Calculated properties

compound & symmetry & system & theory & remark & result & experimental value \\
\hline
SrLaRh$_2$N$_2$ & P$\bar{4}$m2 & - & hybrid DFT (HSE06) & - & density of states within about 0.2 eV of the Fermi energy 0.260 states/eV per atom; Voigt–Reuss–Hill shear modulus 49.93 GPa; modulus of elasticity (Hill average) 131.6 GPa; stiffness matrix element C11 309.1 GPa; stiffness matrix element C12 80.42 GPa; stiffness matrix element C13 58.97 GPa & - \\
POF & P2$_1$ & - & rVV10 & - & a 4.576 Å; b-axis lattice constant 4.402 Å; cell length c 4.972 Å; ρ$_{calc}$ 2.298 g/cm3; nearest-neighbor distance averaged over all atoms 1.628 Å; cell angle beta (conventional cell) 107.8 deg & - \\
Cu3In & I4/mmm & - & r²SCAN+rVV10 & - & density of states within about 0.2 eV of the Fermi energy 0.266 states/eV per atom; average Fermi velocity 12.69 10⁵ m/s & - \\
Li$_2$LaRhO$_4$ & P2/m & - & DFT (PBEsol) & doubtful & effective mass of electrons 1.59 m0 & - \\
ordered Mg$_{0.4}$Cd$_{0.2}$Zn$_{0.4}$Te & Imm2 & - & r²SCAN+D3(BJ) & - & cell volume per atom 31.4 Å3/atom & - \\
MgCd3S4 & I-42m & - & DFT (r2SCAN) & - & minimum optical phonon frequency ω$_{min}$ at the Γ point (imaginary modes negative) 60.66 cm^-1; one-third of the trace of the high-frequency dielectric tensor 4.941; n$_∞$ (orientational average) 2.223; n$_e$ − n$_o$ -0.003 & - \\
MoRh$_2$Al & P4/mmm & - & OFR2 & - & density of states within about 0.2 eV of the Fermi energy 0.370 states/eV per atom; average Fermi velocity 5.317 10⁵ m/s & - \\
MnInNO & Pmc2$_1$ & on the lattice of MgInNO & DFT (PBEsol) & - & density of states within about 0.2 eV of the Fermi energy 0.172 states/eV per atom; DOS spin polarization near E$_F$ 61.69 %; largest atomic spin magnetic moment 3.869 μB & - \\
Ti$_2$ZnN MAX phase & - & +2.4% uniaxial strain along [1-100], other dimensions held & DFT-LDA & - & density of states within about 0.2 eV of the Fermi energy 0.540 states/eV per atom & - \\
NbW$_4$ & I4/m & - & r²SCAN+SOC & - & cell volume per atom 16.3 Å3/atom & - \\
CaGa$_2$Se$_4$ & I422 & - & PET-OMAD-S (machine-learned potential) & - & cell volume per atom 24.2 Å3/atom & CaGa2Se4 (Fddd): volume = 25.00 Å³/atom (diffraction) \\
Zn5S2Se2Te & R3m & - & r²SCAN+D3(BJ) & - & harmonic average of the effective mass of holes over crystal directions 0.322 m0 & - \\